According to DFT (PBEsol), wurtzite CdTe [#186] (remark: without LO-TO splitting) has a maximum zone-center phonon frequency (no LO-TO splitting) of 145 cm^-1. In the lab, CdTe (F-43m) shows a highest zone-centre phonon of 141 cm⁻¹ (Raman scattering).
According to r2SCAN meta-GGA, Pb5C4Ge [I-4m2] (+1% biaxial strain in the (001) plane) (remark: without LO-TO splitting) has a maximum zone-center phonon frequency (no LO-TO splitting) of 500 cm^-1.
At the PET-OMAD-S (machine-learned potential) level, half-Heusler TiIrAs [#216] (pressure: 8 GPa) (remark: without LO-TO splitting) shows a maximum zone-center phonon frequency (no LO-TO splitting) of 268 cm^-1.
According to DFT (PBEsol), InGa<sub>3</sub>As<sub>2</sub>Sb<sub>2</sub> [#38] (remark: without LO-TO splitting) has a maximum zone-center phonon frequency (no LO-TO splitting) of 228 cm^-1.
At the DFT (PBEsol) level, Ca2MgNSb [P4/mmm] (remark: without LO-TO splitting) shows a maximum zone-center phonon frequency (no LO-TO splitting) of 451 cm^-1.
At the DFT-LDA level, RbCdTlCl<sub>6</sub> [#149] (remark: doubtful: it relaxed to a cell whose proportions differ from the given one's by over 8%; without LO-TO splitting) shows a maximum zone-center phonon frequency (no LO-TO splitting) of 252 cm^-1.
According to rev-vdW-DF2, 2H-WTe<sub>2</sub> [#194] (remark: without LO-TO splitting) has a maximum zone-center phonon frequency (no LO-TO splitting) of 239 cm^-1.
According to r2SCAN+D3(BJ), CuRhF<sub>4</sub> [#65] (remark: without LO-TO splitting) has a maximum zone-center phonon frequency (no LO-TO splitting) of 491 cm^-1.
At the HSE06 hybrid DFT level, ZrIrCuIn [F-43m] (remark: without LO-TO splitting) shows a maximum zone-center phonon frequency (no LO-TO splitting) of 192 cm^-1.
According to Stillinger-Weber (force field), CdZn<sub>4</sub>Se<sub>2</sub>Te<sub>3</sub> [#160] (remark: without LO-TO splitting) has a maximum zone-center phonon frequency (no LO-TO splitting) of 312 cm^-1.
At the r2SCAN meta-GGA level, Ba<sub>2</sub>N<sub>2</sub>I [#15] (in the Ba<sub>2</sub>N<sub>2</sub>Br lattice) (remark: without LO-TO splitting) shows a maximum zone-center phonon frequency (no LO-TO splitting) of 1301 cm^-1.
According to HISS, Ni<sub>2</sub>In [#227] (remark: without LO-TO splitting) has a maximum zone-center phonon frequency (no LO-TO splitting) of 340 cm^-1.